Simulation summary

Q: What does DFT-PBEsol give for NbC [P-6m2]?
A: The mean density of states in a window of roughly ±0.2 eV centred on EF is 0.801 states/eV per atom, the average electron speed at the Fermi level is 3.741 10⁵ m/s, the Drude plasma energy ħω_p averaged over directions is 5.493 eV, the Drude plasma frequency for light polarized in the basal plane is 5.629 eV, the intraband plasma frequency ωp (E ∥ c) is 5.211 eV and the direction-averaged ρλ is 6.993 10⁻¹⁶ Ω m².

Task: estimate the PBE+rVV10L result for tetragonal Ca3BN3 [#123] (biaxially strained by -3.6% in the (001) plane).
Answer: V/N 13.9 Å³ per atom
In the lab, unstrained Ca3BN3 (P4/mmm) shows a volume of 14.78 Å³/atom (diffraction).

Q: What does MACE-MPA-0 (machine-learned potential) give for trigonal TiRu3Ta2 [#164] (remark: without LO-TO splitting)?
A: The highest-frequency Γ mode without LO–TO splitting is 210 1/cm.

Task: estimate the DFT-PBEsol result for tetragonal NbRh [#123] (remark: without LO-TO splitting).
Answer: highest-frequency Γ mode without LO–TO splitting 223 1/cm

Task: estimate the DFT (r2SCAN) result for body-centered cubic tungsten (+2% equibiaxial strain in (111), other strain components zero).
Answer: product of resistivity and electron mean free path in the ab plane 9.579 10⁻¹⁶ Ω m², ρ × λ parallel to the c axis 9.596 10⁻¹⁶ Ω m², strain energy Es 27.29 meV per atom and average of the two in-plane principal stresses (tension taken as positive) 13.12 GPa

Q: What does DFT (r2SCAN) give for scheelite-type NaO4I [I41/a] (remark: doubtful)?
A: The lattice parameter a is 5.302 Å, the c-axis length is 11.76 Å and the avg. NN distance rNN is 1.899 Å.
Experiment gives it a = 5.337, c = 11.947 Å (scheelite type, single crystal, X-ray diffraction).

Q: What does DFT-PBEsol give for tetragonal Mg2Ag2BiSb [#115]?
A: The bulk modulus B0 is 63 GPa.

Task: estimate the DFT-PBEsol result for tetragonal VTaNbC3 [#107].
Answer: elastic stiffness constant C33 648.1 GPa, elastic stiffness constant C44 174.3 GPa, Drude plasma energy ħω_p averaged over directions 5.726 eV, Drude plasma frequency for light polarized in the basal plane 6.571 eV, intraband plasma frequency ωp (E ∥ c) 3.462 eV and direction-averaged ρλ 8.844 10⁻¹⁶ Ω m²

Q: What does DFT-PBEsol give for rhombohedral magnesium cyanamide (MgCN2) [#166] (biaxially strained by -1.2% in the (0001) plane)?
A: The hole effective mass mh* harmonically averaged over directions is 1.156 m_e, the shear modulus (VRH average) is 24.07 GPa, the aggregate Young's modulus Y (VRH) is 67.32 GPa, the elastic stiffness constant C11 is 159.2 GPa and the elastic stiffness constant C12 is 50.87 GPa.

Q: What does DFT-PBEsol give for tetragonal Ga4PAsSb2 [#121]?
A: The density is 5.254 g/cm^3, the avg. NN distance rNN is 2.466 Å, the lattice parameter a is 5.829 Å, the c-axis length is 11.69 Å and the average Ga-site bond length (4 nearest neighbors) is 2.529 Å.

Q: What does DFT-PBEsol give for tetragonal In2AlPSb2 [#119] (remark: without LO-TO splitting)?
A: The highest-frequency Γ mode without LO–TO splitting is 326 1/cm.

Task: estimate the DFT-PBEsol result for face-centered cubic palladium (under an applied pressure of 6 GPa).
Answer: V/N 14.2 Å³ per atom
In experiments on Pd (Fm-3m) at ambient pressure, the volume is 14.71 Å³/atom (diffraction).

Task: estimate the DFT-PBEsol result for rock-salt CaS [Fm-3m] (at 4 GPa).
Answer: static εr 10.7
Experimentally, CaS (Fm-3m) at ambient pressure has a static permittivity of 9.3.

Task: estimate the DFT-PBEsol result for TiRuAgGa [I-4m2] (on the lattice of TiRuAgAl).
Answer: avg. NN distance rNN 2.641 Å and average Ga-site bond length (12 nearest neighbors) 2.767 Å

Q: What does DFT-PBEsol give for delafossite YCuO2 [#166]?
A: The softest optical mode frequency at q = 0 (negative if unstable) is 123.6 1/cm, the directionally averaged lattice thermal conductivity κL at room temperature is 15.46 W m⁻¹ K⁻¹, the basal-plane (⊥ c) lattice thermal conductivity at room temperature is 14.18 W m⁻¹ K⁻¹, the phonon thermal conductivity along the c-axis at room temperature is 18.03 W m⁻¹ K⁻¹ and the lattice thermal conductivity (κxx + κyy + κzz)/3 at room temperature with one isotope per element is 15.66 W m⁻¹ K⁻¹.

Task: estimate the DFT-PBEsol result for GaBP2 [P3m1].
Answer: density 3.800 g/cm^3, avg. NN distance rNN 2.074 Å, lattice parameter a 3.489 Å, c-axis length 5.906 Å and average B-site bond length (4 nearest neighbors) 2.071 Å

Task: estimate the r2SCAN+SOC result for hexagonal RuMo3N4 [#187].
Answer: formation enthalpy -0.14 eV/atom

Q: What does DFT-PBEsol give for ScAuGe [P63mc]?
A: The V/N is 18.2 Å³ per atom.
When it is measured, the volume is 18.34 Å³/atom (diffraction).

Task: estimate the PET-OMAD-S (machine-learned potential) result for rhombohedral ZrVN2 [#166] (remark: without LO-TO splitting).
Answer: highest-frequency Γ mode without LO–TO splitting 586 1/cm

Task: estimate the DFT (r2SCAN) result for shandite-type Ni3Sn2S2.
Answer: V/N 16.3 Å³ per atom
In the lab, Ni3Sn2S2 (R-3m) shows a volume of 16.19 Å³/atom (diffraction).

Q: What does DFT-PBE give for δ-titanium hydride [#225]?
A: The V/N is 7.2 Å³ per atom.
When it is measured, the volume is 7.25 Å³/atom (diffraction).

Q: What does DFT-PBEsol give for tetragonal YGaN2 [#115] (under an applied pressure of 2.5 GPa)?
A: The V/N is 14.2 Å³ per atom.

Task: estimate the PBE+SOC result for D022 vanadium trialuminide.
Answer: mean density of states in a window of roughly ±0.2 eV centred on EF 0.198 states/eV per atom and average electron speed at the Fermi level 2.141 10⁵ m/s

Q: What does DFT-PBEsol give for hexagonal LaAuGe [#186] (biaxially strained by +0.75% in the (0001) plane) (remark: doubtful)?
A: The mean density of states in a window of roughly ±0.2 eV centred on EF is 0.138 states/eV per atom.